Simulation summary

ordered Ba0.5Sr0.5O in No. 166; hybrid DFT (HSE06); calculated least direct gap: 4.00 eV; calculated band gap with spin-orbit coupling: 3.94 eV
rubidium thulium double tungstate in No. 164; hybrid DFT (HSE06) (remark: 4f levels left out); calculated least direct gap: 6.38 eV
Cu3SbS3 in P212121; hybrid DFT (HSE06); calculated least direct gap: 2.12 eV; calculated band gap with spin-orbit coupling: 2.02 eV; density: 4.86 g/cm³; energy above competing phases: -10 meV/atom [observed: Cu3SbS3 (I-43m): band gap = 1.0 eV (approximate); Cu3SbS3 (skinnerite, monoclinic, P21/c): density = 5.07 g/cm³ (single crystal)]
Gd3InO6 in No. 148; hybrid DFT (HSE06); calculated least direct gap: 5.25 eV
wurtzite-stannite copper zinc germanium sulfide; hybrid DFT (HSE06); calculated least direct gap: 1.80 eV; calculated band gap with spin-orbit coupling: 1.80 eV [observed: smallest direct gap = 2.38 eV (300 K, electrolyte electroreflectance), band gap = 2.25 eV (wurtz-stannite, direct)]
CuGeAsTe in No. 29; hybrid DFT (HSE06); calculated least direct gap: 0.37 eV; calculated band gap with spin-orbit coupling: 0.25 eV
MgV3O6 in No. 12; hybrid DFT (HSE06); calculated least direct gap: 1.75 eV
cubic double perovskite barium magnesium tungstate; DFT (r2SCAN); calculated least direct gap: 3.37 eV
Ra2SiS4 in No. 62; DFT (r2SCAN); calculated least direct gap: 3.67 eV
Bi2SnSe4 in No. 166; HSE06+D3; calculated least direct gap: 0.52 eV; calculated band gap with spin-orbit coupling: 0.07 eV; density: 7.49 g/cm³; energy above competing phases: 10 meV/atom
Li2CaTiO4 in No. 121; hybrid DFT (HSE06); calculated least direct gap: 6.25 eV
CsZnP in P63/mmc; hybrid DFT (HSE06); calculated least direct gap: 1.41 eV
Sr2PdTiO6 in No. 148; hybrid DFT (HSE06); calculated least direct gap: 2.38 eV
tantalum dioxide in No. 14; DFT (r2SCAN); calculated least direct gap: 0.70 eV [observed: TaO2 (P42/mnm): band gap = 0.3 eV (film, spectroscopic ellipsometry)]
SrMo2O4(AsO4)2 in P21/c; hybrid DFT (HSE06); calculated least direct gap: 4.43 eV
BaLa2F8 in No. 2, spin polarization neglected; PBE0; calculated least direct gap: 10.21 eV; density: 5.76 g/cm³
CuCdGaS3 in No. 8; DFT (r2SCAN); calculated least direct gap: 0.56 eV
monoclinic germanium arsenide in No. 12; hybrid DFT (HSE06); calculated least direct gap: 0.95 eV; calculated band gap with spin-orbit coupling: 0.94 eV [observed: band gap = 0.8 eV (monoclinic layered, single crystal, 77 K, scanning tunnelling spectroscopy)]
pyrochlore Mn2In2O7; hybrid DFT (HSE06); calculated least direct gap: 3.13 eV
Nb2Se9 in P-1; hybrid DFT (HSE06); calculated least direct gap: 1.52 eV
ZnSnSbP in No. 9; hybrid DFT (HSE06); calculated least direct gap: 0.92 eV; calculated band gap with spin-orbit coupling: 0.85 eV
La6IrO12 in No. 148; hybrid DFT (HSE06); calculated least direct gap: 2.28 eV; calculated band gap with spin-orbit coupling: 2.06 eV
SrAg2GeS4 in I222; hybrid DFT (HSE06); calculated least direct gap: 1.80 eV; calculated band gap with spin-orbit coupling: 1.40 eV; density: 4.58 g/cm³; energy above competing phases: -19 meV/atom [observed: SrAg2GeS4 (tetragonal): band gap = 1.73 eV; SrAg2GeS4 (tetragonal, I-42m): density = 4.688 g/cm³ (calculated from X-ray cell)]
Al2GeTe in No. 115; hybrid DFT (HSE06); calculated least direct gap: 1.80 eV; calculated band gap with spin-orbit coupling: 0.86 eV
Y3CuSiS7 in No. 173; HSEsol; calculated least direct gap: 2.83 eV; calculated band gap with spin-orbit coupling: 2.58 eV; density: 4.16 g/cm³; energy above competing phases: -40 meV/atom [observed: density = 4.069 g/cm³ (hexagonal, X-ray density)]
PmAg3Te3 in No. 148; hybrid DFT (HSE06) (remark: 4f levels left out); calculated least direct gap: 1.79 eV
Sc3IrO6 in No. 148; hybrid DFT (HSE06); calculated least direct gap: 3.87 eV; calculated band gap with spin-orbit coupling: 3.69 eV
KNaTiO3 in No. 15; hybrid DFT (HSE06); calculated least direct gap: 5.48 eV
TlPrTe2 in No. 166; hybrid DFT (HSE06) (remark: 4f levels left out); calculated least direct gap: 1.83 eV; calculated band gap with spin-orbit coupling: 0.87 eV
BiSbTe3 in R3m; hybrid DFT (HSE06); calculated least direct gap: 0.55 eV; calculated band gap with spin-orbit coupling: 0.09 eV
YGaSe3 in No. 36; hybrid DFT (HSE06); calculated least direct gap: 2.11 eV
ordered ZnTe0.8Se0.2 in No. 82; hybrid DFT (HSE06); calculated least direct gap: 2.27 eV